First-principles data

TiMnCo2 (Fm-3m, cubic) was studied in DFT-PBEsol, where its D(E) averaged from about 0.2 eV below to about 0.2 eV above EF equals 0.485 states/eV per atom, its Fermi velocity averaged over the Fermi surface equals 2.854 10⁵ m/s, its spin polarisation near the Fermi level equals 49.92 % and its largest single-site spin moment (m_max) equals 2.995 μB. Al2GaInSb4 (P1, triclinic) (P1-type order, 58% pairs of dissimilar atoms) was studied in PET-OMat-S (machine-learned potential), where its longitudinal wave speed cL in a polycrystal equals 4.037 km/s, its shear sound speed (polycrystalline) equals 2.277 km/s and its θD from the mean sound velocity equals 238.4 K. Within PET-OMat-S (machine-learned potential), Ga4As3 (R-3m) is found to have a Hill shear modulus of 5.97 GPa, a VRH Young's modulus of 17.27 GPa, a stiffness matrix element C11 of 62.83 GPa, a stiffness matrix element C12 of 47.58 GPa, a stiffness matrix element C13 of 48.55 GPa and a stiffness matrix element C33 of 62.29 GPa. Within DFT-PBEsol, NaCrO2 (C2/m) (+3% uniaxial strain along [001], other dimensions held) is found to have a mean nearest-neighbor separation of 2.099 Å, a shortest Cr–neighbor distance in the first coordination shell of 2.008 Å and a maximum first-shell bond length around chromium of 2.016 Å. L12 GaFe3 (Pm-3m, cubic) (ferromagnetic (111) sheets with alternating magnetization) was studied in DFT-PBEsol, where its total magnetic moment per atom equals 0.00 Bohr magnetons per atom. In the lab, MgTi2O5 (Cmcm) at ambient pressure shows a volume of 11.37 Å³/atom (diffraction). Within DFT-PBEsol, karrooite (MgTi2O5) (Cmcm) (at 3 GPa) is found to have a cell volume per atom of 11.1 Å^3/atom. In2ScYN4 (Pmmm, orthorhombic) (under uniaxial strain of +1% in the [001] direction) was studied in PET-MAD-S 1.6 (machine-learned potential) (remark: without LO-TO splitting), where its top zone-centre optical mode equals 577 1/cm. Within PET-OMat-S (machine-learned potential), AlCuNi (F-43m, cubic) is found to have a cell volume per atom of 14.3 Å^3/atom.